Calculated properties

1. rhombohedral Ba2BiSbO6, +2% biaxial strain in the (0001) plane: PBEsol+D3(BJ) cell volume per atom 16 Å^3/atom; vs lab value: unstrained Ba2BiSbO6 (R-3): volume = 15.66 Å³/atom (diffraction)